First-principles data

Measurements on HfPd (Cmcm) find a formation enthalpy of -134.8 kJ/mol (high-temperature mixing calorimetry at 1400 K). DFT-r2SCAN predicts that HfPd (Pm-3m) has a formation energy of -0.6 eV per atom.